DFT results

Ca1 N1 O2 Ta1 (Pmc2$_1$, orthorhombic), single point on the r2SCAN geometry by an optimally tuned hybrid with spin-orbit coupling → calculated electronic band gap 2.80 eV; vs measured: Ca1 N1 O2 Ta1 (Pnma): optical gap 2.4 eV (powder, diffuse reflectance onset)
CuAl2O4 (Fd-3m) by HSE06 → formation energy -2.42 eV atom⁻¹; vs measured: formation enthalpy -1823 kJ/mol, or -2.6984 eV/atom (298 K)
spinel CoCr$_2$O$_4$ by r2SCAN+D3 (remark: D3 may have made this false) → cell parameter a 8.293 Å; vs measured: a = 8.332 Å (spinel, X-ray diffraction)
vulcanite CuTe by HSEsol → cell parameter a 3.057 Å, unit-cell edge length b 4.076 Å, unit-cell parameter c 7.124 Å; vs measured: a = 3.155, b = 4.092, c = 6.956 Å (diffraction, on the paper's own axes)
Ag2 O4 W1 (Pnn2, orthorhombic) by r2SCAN, harmonic → highest vibrational frequency at Γ including longitudinal-transverse optical splitting 895 cm-1
titanite-type CaSi2O5 (C2/c) by r²SCAN → atomization energy per atom 6.30 eV atom⁻¹
LiCrGe$_2$O$_6$ pyroxene by vdW-DF2 → cell volume per atom 11.7 Å3/atom; vs measured: volume 10.79 Å³/atom (295 K, diffraction)
cubic CdF$_2$ by r2SCAN0 → highest vibrational frequency at Γ including longitudinal-transverse optical splitting 402 cm-1, zone-center LO phonon frequency 402 cm-1; vs measured: zone-centre LO phonon 394 cm⁻¹ (fluorite, F1u mode, infrared)
rock-salt VO (Fm-3m) by PBE → cell volume per atom 9.5 Å3/atom; vs measured: volume 8.57 Å³/atom (diffraction)
Nd2 O7 Zr2 (Fd-3m, cubic) by RPBE (remark: the highest of several) → zone-center LO phonon frequency 626 cm-1
α-Ta2C (P-3m1) by PBEsol → formation energy -0.66 eV atom⁻¹; vs measured: formation enthalpy -51 kcal/mol (298 K)
zircon-type ScPO$_4$ (I4$_1$/amd, tetragonal) by rVV10 → formation energy -3.03 eV atom⁻¹
B2 FeAl by r2SCAN+D3 (remark: in its own antiferromagnetic order) → magnetization M 0.00 μB per atom
Cu3 K1 S2 (C2/m, monoclinic) by PBEsol → cell parameter a 14.357 Å, unit-cell edge length b 3.825 Å, unit-cell parameter c 8.154 Å, unit cell parameter beta 113.08 deg; vs measured: a = 14.773, b = 3.946, c = 8.182 Å (single crystal, X-ray diffraction, on the paper's own axes)
perovskite KCuF$_3$ (I4/mcm, tetragonal) by optB86b-vdW → cell parameter a 5.815 Å, unit-cell parameter c 7.894 Å; vs measured: a = 5.863, c = 7.847 Å (diffraction)
Ba3P3O10Cl (Pca21) by revTPSS → cell parameter a 14.304 Å, unit-cell edge length b 5.609 Å, unit-cell parameter c 14.261 Å; vs measured: a = 14.277, b = 5.597, c = 14.159 Å (293 K, diffraction, on the paper's own axes)
Lu2O3 (Ia-3) by vdW-DF2 → cell volume per atom 15.0 Å3/atom; vs measured: volume 14.04 Å³/atom (diffraction)
B2 NiGa (Pm-3m) by optB86b-vdW → formation energy -0.36 eV atom⁻¹; vs measured: formation enthalpy -89.7 kJ/mol (give or take 0.02, by high-temperature direct synthesis calorimetry)
Ge1 In2 Na2 S6 (Cc, monoclinic), geometry from r2SCAN plus rVV10 nonlocal correlation by r2SCAN0 → calculated electronic band gap 4.34 eV; vs measured: band gap 3.17 eV (powder, 298 K, UV-vis diffuse reflectance)
Cs2SO4 (Pnma) by revPBE+D3 → formation energy -1.89 eV atom⁻¹; vs measured: formation enthalpy -1443 kJ/mol (298 K)
cotunnite (PbCl2) (Pnma) by revPBE → formation energy -1.15 eV atom⁻¹; vs measured: formation enthalpy -359.5 kJ/mol (at 298 K)
Fe1 O4 Sb2 (P4$_2$/mbc, tetragonal) by r²SCAN → atomization energy per atom 4.40 eV atom⁻¹
CrC6O6 (Pnma) by revPBE+D3 (remark: D3 may have made this false) → cell volume per atom 15.6 Å3/atom; vs measured: volume 15.90 Å³/atom (diffraction)
rutile SnO$_2$ by HSE06+D3 → highest vibrational frequency at Γ including longitudinal-transverse optical splitting 797 cm-1